First-principles data

According to PBEsol, WV (I4₁/amd) (-4.5% biaxial strain in the (001) plane) has a DOS within ~0.2 eV of E_F of 0.768 states/eV per atom, a strain-induced change in total energy of 80.74 meV/atom and a ⟨σ_∥⟩ (tension positive) of -21.89 GPa. At the SCAN level, Ti₂PN (P4/mmm) (at 9 GPa) shows a DOS within ~0.2 eV of E_F of 0.521 states/eV per atom and an average band velocity magnitude at E_F of 5.707 10⁵ m/s. At the LDA (VWN) level, AuCuTe₂ (R3̄m) (on the lattice of CuSbTe2) shows a DOS within ~0.2 eV of E_F of 0.569 states/eV per atom and an average band velocity magnitude at E_F of 7.607 10⁵ m/s. At the MS2 level, Pb₃Cu₃VTi (P4mm) shows a DOS within ~0.2 eV of E_F of 0.608 states/eV per atom, a degree of spin polarisation around E_F of 38.27 % and a largest local spin magnetic moment μ_spin of 2.140 μ_B. According to PBEsol, Al₃CuAg (P2/m) (-0.5% uniaxial strain along [100]) has a DOS within ~0.2 eV of E_F of 0.292 states/eV per atom, a strain-induced change in total energy of -0.830 meV/atom and a uniaxial tensile stress (negative in compression) of 0.501 GPa. According to LAK, GaZn₃Ni₃Sb (Amm2) (+2.4% biaxial strain in the (001) plane, other dimensions held) has a DOS within ~0.2 eV of E_F of 0.395 states/eV per atom. At the PBEsol level, Ru₂SrAs₂ (I4/mmm) shows a DOS within ~0.2 eV of E_F of 0.342 states/eV per atom, a free-carrier plasma energy averaged over all directions of 3.469 eV, an intraband plasma frequency ω_p (E ∥ ab) of 3.212 eV, a c-axis unscreened plasma energy of 3.934 eV, a mean ρ_0 × λ over crystal directions of 21.79 10⁻¹⁶ Ω m² and a resistivity–mean free path product in the basal plane of 24.50 10⁻¹⁶ Ω m². According to PBE, ordered Ta₀.₂Nb₀.₈N (R3̄m) (at 12 GPa) has a DOS within ~0.2 eV of E_F of 0.430 states/eV per atom. At the r²SCAN level, B2 FeRh (Pm-3m) (-4.5% biaxial strain in the (001) plane, other dimensions held) shows a DOS within ~0.2 eV of E_F of 0.723 states/eV per atom, an average band velocity magnitude at E_F of 3.704 10⁵ m/s, a degree of spin polarisation around E_F of -78.35 %, a largest local spin magnetic moment μ_spin of 3.295 μ_B, a strain-induced change in total energy of 93.28 meV/atom and a ⟨σ_∥⟩ (tension positive) of -27.54 GPa. As measured, unstrained FeRh (CsCl structure, Pm-3m) has an ordered moment of 3 μB (for Fe, neutron scattering). According to LDA, WMo (Amm2) has a DOS within ~0.2 eV of E_F of 0.543 states/eV per atom. At the PBE level, L10 CuAu (P4/mmm) (+2% biaxial strain in the (001) plane, other dimensions held) shows a DOS within ~0.2 eV of E_F of 0.319 states/eV per atom and an average band velocity magnitude at E_F of 11.27 10⁵ m/s. At the LDA level, L12 Ni3Pt (Pm-3m) shows a DOS within ~0.2 eV of E_F of 1.695 states/eV per atom, a degree of spin polarisation around E_F of -55.96 %, a G_VRH of 109.0 GPa, a Hill Young's modulus E_H of 287.8 GPa, a c11 of 349.4 GPa and a c12 of 225.3 GPa. At the PBE level, AlCu₂Ag (Fm3̄m) shows a DOS within ~0.2 eV of E_F of 0.272 states/eV per atom and an average band velocity magnitude at E_F of 12.38 10⁵ m/s. At the AM05 level, NbOS (Cmmm) shows a DOS within ~0.2 eV of E_F of 0.528 states/eV per atom. According to PBE, MoHfN₂ (P6̄m2) has a DOS within ~0.2 eV of E_F of 0.424 states/eV per atom and an average band velocity magnitude at E_F of 4.566 10⁵ m/s. According to PBE, MoZrN2 (P4/mmm) has a DOS within ~0.2 eV of E_F of 0.666 states/eV per atom and an average band velocity magnitude at E_F of 4.980 10⁵ m/s.